Simulation summary

compound  symmetry  system  observed  theory  remark  result
spinel cadmium gallium oxide  No. 227  -  formation enthalpy = -1356 kJ/mol (298 K, Kubaschewski's thermochemical tables)  DFT-PBEsol  -  formation energy -1.74 eV/atom
orthorhombic platinum digermanide (010) surface  No. 58  15.5 Å thick layer  -  revPBE  doubtful: it includes the strain energy of another functional's geometry  surface energy 1.08 J/m2
BaPSe3  P21/c  -  -  MACE-MPA-0+D3(BJ) (machine-learned potential)  -  formation energy -1.06 eV/atom
trigonal Al₂GaP₂As  No. 156  neutral Al-site vacancy (V_{Al}) (next to 4 P), supercell size: 24 atoms  -  DFT-PBE  doubtful: the moment doesn't fit the electron count, so bands are partly filled on this k-mesh  net spin moment of the cell 0.887 μB; largest spin moment on one atom 0.172 μB
B2 TiZn (110) surface  -  11.0 Å thick layer  -  DFT-PBEsol  -  work function 4.40 eV
Re₂CrMoO₁₂  -  2D slab  -  DFT-PBE  -  mean distance to the nearest neighbour 1.784 Å; height between the outermost atoms 6.246 Å; lattice constant a 7.476 Å; lattice constant b 7.492 Å; mean distance from Mo to its nearest neighbour 1.676 Å; mean distance from Cr to its nearest neighbour 1.555 Å
rhombohedral Ga₂Al₃As₄Sb  No. 160  Si dopant on an Al site (Si_{Al}) (site 1 of 3), site fraction 1/12  -  DFT-PBEsol  doubtful  substitution energy 1.56 eV
γ-lithium aluminium oxide (001) surface  -  9.4 Å thick layer  -  DFT-PBEsol  -  electron affinity 2.52 eV
rhombohedral GeCrTe₃  No. 148  2D slab, 2 ML  -  PBE+D3(BJ)  -  electron affinity 4.62 eV
monoclinic In₄Se₃S  No. 6  -  -  r2SCAN+D3(BJ)  -  lattice constant a 6.901 Å; lattice constant b 3.986 Å; lattice constant c 8.684 Å; density 5.249 g/cm³; mean distance to the nearest neighbour 2.600 Å; β of the conventional cell 105.3 °
hcp Ni  P63/mmc  (11-20) surface, 7.5 Å film  -  DFT-PBEsol  -  density of states within about 0.2 eV of the Fermi level 1.836 states/eV per atom; spin polarisation near the Fermi level -81.35 %; largest spin moment on one atom 0.808 μB
SnMgO2  P21/m  (010) surface, 3.5 Å film  -  PBE+D3(BJ)  -  ionization potential 4.68 eV
monoclinic Ga₂TeSe  No. 8  2D slab, 4 ML  GaTe0.5Se0.5 (alloy, monoclinic, C2/m): band gap = 1.8 eV (nanostructure, photoluminescence)  r2SCAN+D3(BJ)  -  computed smallest direct gap 1.210 eV
zinc-blende cadmium monosulfide (110) surface  No. 216  18.7 Å thick layer  -  DFT-r2SCAN  doubtful: it includes the strain energy of another functional's geometry  surface energy 0.46 J/m2
trigonal Zn₂SSe  No. 156  Cu dopant on a Zn site (Cu_{Zn}) (next to 3 S and 1 Se), doped at 1 in 18, biaxially strained by +3% in the (0001) plane  -  DFT-PBE  -  computed widest gap near the Fermi level 1.175 eV; computed gap between filled and empty levels 0.000 eV
polar orthorhombic zirconium(IV) oxide  -  -  ZrO2 (monoclinic, P21/c): smallest direct gap = 5.3 eV (electron energy loss spectroscopy)  DFT-PBEsol  -  computed smallest direct gap 3.971 eV
NbMoCN  P3m1  -  -  SevenNet-0 (machine-learned potential)  -  elastic constant C44 99.31 GPa; Poisson's ratio (Hill average) 0.368; longitudinal speed of sound in a polycrystal 7.437 km/s; transverse speed of sound in a polycrystal 3.394 km/s; elastic Debye temperature 513.2 K
M'-lutetium orthotantalate  No. 13  -  -  DFT-r2SCAN  -  formation energy -3.53 eV/atom
rhombohedral CoAlO₃ (0001) surface  No. 148  17.1 Å thick layer  -  TPSS  doubtful: it includes the strain energy of another functional's geometry  surface energy 1.59 J/m2
triclinic W₄Se₅Te₃  No. 1  neutral Se-on-W antisite (Se_{W}) (site 3 of 4), vs. pure elements, 24 atoms/cell  -  PET-MAD-S 1.6 (machine-learned potential)  doubtful: it includes the strain energy of another functional's geometry  formation energy 3.44 eV
zinc-blende aluminum monophosphide (110) surface  No. 216  3.9 Å thick layer  -  TPSS  -  electron affinity 3.66 eV
trigonal Al₆As₅Sb  No. 156  -  -  DFT-PBE  -  lattice constant a 4.111 Å; lattice constant c 20.17 Å
monoclinic Cd₂SbPS₆  No. 8  2D slab, 2 ML  -  PBEsol+D3(BJ)  doubtful  electron affinity 4.78 eV
tetragonal CoCu₃  No. 123  -  -  RPBE  -  density of states within about 0.2 eV of the Fermi level 0.709 states/eV per atom; mean Fermi velocity 3.777 10⁵ m/s; spin polarisation near the Fermi level -56.94 %; largest spin moment on one atom 1.639 μB